Simulation summary

Task: estimate the r2SCAN meta-GGA result for Sc2Ni2Si [Immm] (remark: without LO-TO splitting).
Answer: highest optical phonon frequency at Γ 384 cm⁻¹

Task: estimate the vdW-DF3-opt1 result for Zr4CN3 [R-3m] (at 3 GPa).
Answer: density of electronic states g(E) within roughly 0.2 eV on either side of the Fermi level 0.301 states/eV per atom

Task: estimate the optB88-vdW result for BaCaLa2Ir [P4/mmm, no. 123] (remark: without LO-TO splitting).
Answer: highest optical phonon frequency at Γ 208 cm⁻¹

Task: estimate the PET-MAD-S 1.6 (machine-learned potential) result for Ag2TiCl6 [R-3, no. 148] (remark: without LO-TO splitting).
Answer: highest optical phonon frequency at Γ 312 cm⁻¹

As measured, CuAlO2 (delafossite 3R, R-3m) has a hole mass of 0.9 m_e (single crystal, in the basal plane, 300 K, ARPES).
Q: What does DFT-LDA give for 2H-CuAlO2 (remark: doubtful)?
A: The harmonic average of the effective mass of holes over crystal directions is 4.826 m₀.

Q: What does HSE06+BSE give for HfSnO4 [I-4m2, no. 119]?
A: The binding energy E_bind of the lowest momentum-direct exciton is 0.567 eV, the lowest dipole-allowed exciton energy is 4.631 eV and the refractive index n at 589 nm with electron-hole interaction is 2.012.

Task: estimate the DFT-LDA result for Ca2Pt3Au3Al4 [Cmmm, no. 65] (remark: doubtful).
Answer: density of electronic states g(E) within roughly 0.4 eV on either side of the Fermi level 0.454 states/eV per atom

Task: estimate the PBEsol+DMFT result for CoPtNi2N [P4/mmm, no. 123] (remark: not the ground state).
Answer: largest long-lived d-shell local moment in the paramagnetic state 0.911 μ_B, maximum instantaneous local moment of a d shell 1.623 μ_B and m*/m_band 2.072